Calculated properties

crystal & symmetry & system & theory & volume [Å³/atom] & expt. \\
\hline
AuAlS2 & C2/c & +0.75% biaxial strain in the (001) plane & PBEsol+D3 & 18.4 & - \\
Nb1 Pt2 Ru4 Ta1 & I4/mmm, No. 139 & - & PBEsol & 14.5 & - \\
SrRh2P2 & P3221 & - & HSE06 & 18.2 & - \\
Na3InP2 & Ibam & -3% biaxial strain in the (001) plane & PBEsol & 23.6 & unstrained Na3InP2 (P21/c): volume 22.15 Å³/atom (diffraction) \\
Br1 I2 Sc1 & C2/m, No. 12 & - & LDA & 32.4 & - \\
cubic CaZrF6 & Fm-3m & +2.4% biaxial strain in the (001) plane & rMS-RPBEl & 21.4 & - \\
Mg1 O2 Zn1 & P4/nmm, No. 129 & (4,4) superlattice & r²SCAN & 9.5 & - \\
Br1 Cd1 H1 O1 & P6₃mc, No. 186 & under biaxial strain of +3% in the (0001) plane & vdW-DF2 & 18.6 & - \\
As4 Ca1 Mg5 & P3̄m1, No. 164 & under biaxial strain of -1.5% in the (101̄0) plane & HSE06 & 21.9 & - \\
Al1 Ga2 Ni2 & P3̄m1, No. 164 & under biaxial strain of -0.5% in the (0001) plane & PBEsol & 13.3 & - \\
Cr1 Nb6 & C2/m, No. 12 & uniaxial [100] strain of +1% & PBEsol & 16.7 & - \\
Br4 Hg1 Li2 & I4̄2m, No. 121 & under 0.5 GPa & PBEsol & 27.3 & - \\
Br3 Sc1 & Pm3̄m, No. 221 & - & PET-MAD-S 1.6 (machine-learned potential) & 37.0 & - \\
SrGa2H2 & P-3m1 & - & LDA & 14.4 & volume 15.71 Å³/atom (diffraction) \\
As3 Bi1 Cd2 Sn2 & C2, No. 5 & - & PBEsol & 30.0 & - \\
CuInSiS4 & I-4 & - & LDA & 20.5 & - \\
TiAuGa & F-43m & -2.4% biaxial strain in the (001) plane & MACE-MPA-0 (machine-learned potential) & 18.8 & - \\
KNa4I5 & R-3m & - & PBEsol & 34.7 & - \\
Ag2 Cu1 Rb1 S2 & I4/mmm, No. 139 & - & MACE-MPA-0 (machine-learned potential) & 25.1 & - \\
Ge5 S3 Te2 & C2/m, No. 12 & - & r²SCAN & 23.0 & - \\
Au & - & under biaxial strain of -3% in the (111) plane & PBEsol & 16.6 & unstrained Au (Fm-3m): volume 16.96 Å³/atom (diffraction) \\
NaLa2FeO6 & R-3 & - & r²SCAN & 12.2 & - \\
ScRhNi2 & P4/mmm & - & PBEsol & 13.0 & - \\
Mg6 Se3 Te4 Zn1 & R3m, No. 160 & - & HSE06 & 29.8 & - \\